Mg2RuO4 [P4122] was studied in DFT (r2SCAN), where its shear modulus G equals 67.3 GPa, its Young modulus equals 177 GPa, its Poisson coefficient equals 0.32, its density equals 4.69 g cm⁻³, its bulk modulus B equals 163 GPa and its universal anisotropy equals 0.42.
ScPd₅As [P4/mmm] was studied in DFT (r2SCAN), where its shear modulus G equals 61.1 GPa, its Young modulus equals 163 GPa, its Poisson coefficient equals 0.33, its density equals 9.66 g cm⁻³, its bulk modulus B equals 160 GPa and its universal anisotropy equals 0.16.
Within DFT (r2SCAN), Ir₂Zn₂B [P4/mbm] is found to have a shear modulus G of 76.2 GPa, a Young modulus of 205 GPa, a Poisson coefficient of 0.34, a density of 13.1 g cm⁻³, a bulk modulus B of 213 GPa and a universal anisotropy of 0.58.
Within DFT (r2SCAN), SrCrTeO6 [P-31c] is found to have a shear modulus G of 47.2 GPa, a Young modulus of 123 GPa, a Poisson coefficient of 0.31, a density of 4.93 g cm⁻³, a bulk modulus B of 95.9 GPa and a universal anisotropy of 1.4.
HfPdAg [I4mm] was studied in DFT (r2SCAN), where its shear modulus G equals 58.5 GPa, its Young modulus equals 156 GPa, its Poisson coefficient equals 0.33, its density equals 12.4 g cm⁻³, its bulk modulus B equals 153 GPa and its universal anisotropy equals 1.7.
Within DFT (r2SCAN), ordered Ba₀.₅Ca₁.₅Ga [Cmmm] is found to have a shear modulus G of 9.0 GPa, a Young modulus of 24.0 GPa, a Poisson coefficient of 0.33, a density of 3.01 g cm⁻³, a bulk modulus B of 23.8 GPa and a universal anisotropy of 5.9.
BaPdAl4 [Pmma] was studied in DFT (r2SCAN), where its shear modulus G equals 37.2 GPa, its Young modulus equals 91.4 GPa, its Poisson coefficient equals 0.23, its density equals 4.43 g cm⁻³, its bulk modulus B equals 53.3 GPa and its universal anisotropy equals 0.59.
Within DFT (r2SCAN), RhPt₂Sn₄ [R3̄m] is found to have a shear modulus G of 43.6 GPa, a Young modulus of 117 GPa, a Poisson coefficient of 0.35, a density of 11 g cm⁻³, a bulk modulus B of 126 GPa and a universal anisotropy of 0.47.
Mg₃Cu₄Ge₂ [P6̄2m] was studied in DFT (r2SCAN), where its shear modulus G equals 33.8 GPa, its Young modulus equals 90.3 GPa, its Poisson coefficient equals 0.33, its density equals 5.64 g cm⁻³, its bulk modulus B equals 90.8 GPa and its universal anisotropy equals 0.13.
CuTe2Br [P21/c] was studied in r2SCAN+rVV10, where its shear modulus G equals 12.1 GPa, its Young modulus equals 30.7 GPa, its Poisson coefficient equals 0.27, its density equals 5.74 g cm⁻³, its bulk modulus B equals 20.9 GPa and its universal anisotropy equals 1.9.
Nb₅Al₄ [P6₃/mcm] was studied in DFT (r2SCAN), where its shear modulus G equals 75.7 GPa, its Young modulus equals 196 GPa, its Poisson coefficient equals 0.29, its density equals 6.24 g cm⁻³, its bulk modulus B equals 158 GPa and its universal anisotropy equals 0.89.
ZrNi2Si2 [P4/nmm] was studied in DFT (r2SCAN), where its shear modulus G equals 76.9 GPa, its Young modulus equals 203 GPa, its Poisson coefficient equals 0.32, its density equals 6.51 g cm⁻³, its bulk modulus B equals 187 GPa and its universal anisotropy equals 0.81.
Within DFT (r2SCAN), Zr6RhPt [I4/mmm] is found to have a shear modulus G of 51.6 GPa, a Young modulus of 136 GPa, a Poisson coefficient of 0.32, a density of 8.58 g cm⁻³, a bulk modulus B of 121 GPa and a universal anisotropy of 0.35.
Within DFT (r2SCAN), A15 Nb₃Ir is found to have a shear modulus G of 111 GPa, a Young modulus of 287 GPa, a Poisson coefficient of 0.30, a density of 11.5 g cm⁻³, a bulk modulus B of 234 GPa and a universal anisotropy of 0.50. Experimentally, Nb3Ir (Pm-3n) has a density of 11.52 g/cm³.
SrO [P6₃/mmc] was studied in DFT (r2SCAN), where its shear modulus G equals 48.9 GPa, its Young modulus equals 124 GPa, its Poisson coefficient equals 0.27, its density equals 5.09 g cm⁻³, its bulk modulus B equals 89.8 GPa and its universal anisotropy equals 0.65. Measurements on SrO (Fm-3m) find a shear modulus of 58.1 GPa (298 K), a Poisson's ratio of 0.235 (isotropic average of measured elastic constants) and a bulk modulus of 90.6 GPa (isothermal, powder XRD compression). Measurements on SrO (cubic, Fm-3m) find a Young's modulus of 143 GPa (polycrystal, 293 K). Measurements on SrO (rock salt, Fm-3m) find a density of 5.009 g/cm³ (298 K, X-ray density).
MnNi6In [P4/mmm] was studied in DFT (r2SCAN), where its shear modulus G equals 83.2 GPa, its Young modulus equals 216 GPa, its Poisson coefficient equals 0.30, its density equals 9.09 g cm⁻³, its bulk modulus B equals 177 GPa and its universal anisotropy equals 1.1.
Within DFT (r2SCAN), Hf₃Zn₂In [P4/mmm] is found to have a shear modulus G of 47.2 GPa, a Young modulus of 124 GPa, a Poisson coefficient of 0.32, a density of 11.4 g cm⁻³, a bulk modulus B of 113 GPa and a universal anisotropy of 1.2.
Within r2SCAN+rVV10, C₂₄H₂₀N₄ [I4̄2m] is found to have a shear modulus G of 6.4 GPa, a Young modulus of 16.6 GPa, a Poisson coefficient of 0.30, a density of 1.38 g cm⁻³, a bulk modulus B of 12.4 GPa and a universal anisotropy of 4.9.
Ti₂Fe₂Ir₂ZnAl [P4̄m2] was studied in DFT (r2SCAN), where its shear modulus G equals 91.1 GPa, its Young modulus equals 236 GPa, its Poisson coefficient equals 0.29, its density equals 10.6 g cm⁻³, its bulk modulus B equals 191 GPa and its universal anisotropy equals 1.1.
Within DFT (r2SCAN), NbCo₂Al₃ [P4/mmm] is found to have a shear modulus G of 111 GPa, a Young modulus of 272 GPa, a Poisson coefficient of 0.23, a density of 6.15 g cm⁻³, a bulk modulus B of 166 GPa and a universal anisotropy of 0.26.
Ca3NiAg [P21/m] was studied in DFT (r2SCAN), where its shear modulus G equals 13.6 GPa, its Young modulus equals 36.0 GPa, its Poisson coefficient equals 0.32, its density equals 3.54 g cm⁻³, its bulk modulus B equals 33.0 GPa and its universal anisotropy equals 2.1.
Within DFT (r2SCAN), K3LiIrO4 [C2/c] is found to have a shear modulus G of 17.7 GPa, a Young modulus of 46.7 GPa, a Poisson coefficient of 0.32, a density of 4.31 g cm⁻³, a bulk modulus B of 42.9 GPa and a universal anisotropy of 3.0.
Within r2SCAN+U, BiCoO₃ [Pnma] is found to have a shear modulus G of 68.7 GPa, a Young modulus of 181 GPa, a Poisson coefficient of 0.32, a density of 8.90 g cm⁻³, a bulk modulus B of 164 GPa and a universal anisotropy of 0.21.
AgV3O8 [P21/m] was studied in DFT (r2SCAN), where its shear modulus G equals 29.0 GPa, its Young modulus equals 75.1 GPa, its Poisson coefficient equals 0.29, its density equals 4.32 g cm⁻³, its bulk modulus B equals 45.2 GPa and its universal anisotropy equals 3.3.
CaLaNi2Al4 [Amm2] was studied in DFT (r2SCAN), where its shear modulus G equals 41.8 GPa, its Young modulus equals 105 GPa, its Poisson coefficient equals 0.26, its density equals 4.34 g cm⁻³, its bulk modulus B equals 69.8 GPa and its universal anisotropy equals 0.87.
Within DFT (r2SCAN), SrBeAsH [P3m1] is found to have a shear modulus G of 51.5 GPa, a Young modulus of 121 GPa, a Poisson coefficient of 0.18, a density of 4.38 g cm⁻³, a bulk modulus B of 61.7 GPa and a universal anisotropy of 0.55.
Within r2SCAN+rVV10, Cs2KYAs2 [Ibam] is found to have a shear modulus G of 8.5 GPa, a Young modulus of 22.1 GPa, a Poisson coefficient of 0.31, a density of 3.94 g cm⁻³, a bulk modulus B of 18.9 GPa and a universal anisotropy of 1.5.
Sr2AgZn3Ge4 [P-4m2] was studied in DFT (r2SCAN), where its shear modulus G equals 33.0 GPa, its Young modulus equals 84.8 GPa, its Poisson coefficient equals 0.28, its density equals 6.21 g cm⁻³, its bulk modulus B equals 65.0 GPa and its universal anisotropy equals 0.10.
Within DFT (r2SCAN), EuPd₃S₄ [Pm3̄n] is found to have a shear modulus G of 37.7 GPa, a Young modulus of 101 GPa, a Poisson coefficient of 0.34, a density of 6.59 g cm⁻³, a bulk modulus B of 106 GPa and a universal anisotropy of 0.10. Experimentally, EuPd3S4 (cubic, charge-ordered NaPt3O4-derived, Pm-3) has a bulk modulus of 103.5 GPa (300 K, synchrotron powder XRD).
Sr₂YBiCu₂O₇ [Ima2] was studied in DFT (r2SCAN), where its shear modulus G equals 58.9 GPa, its Young modulus equals 151 GPa, its Poisson coefficient equals 0.28, its density equals 6.60 g cm⁻³, its bulk modulus B equals 111 GPa and its universal anisotropy equals 0.49.
La₃Ag₄Ga₄ [Immm] was studied in DFT (r2SCAN), where its shear modulus G equals 23.9 GPa, its Young modulus equals 64.3 GPa, its Poisson coefficient equals 0.35, its density equals 7.42 g cm⁻³, its bulk modulus B equals 65.2 GPa and its universal anisotropy equals 1.8.
Sc₂Ir₃Ge [R3̄m] was studied in DFT (r2SCAN), where its shear modulus G equals 85.2 GPa, its Young modulus equals 224 GPa, its Poisson coefficient equals 0.32, its density equals 12.5 g cm⁻³, its bulk modulus B equals 205 GPa and its universal anisotropy equals 0.82.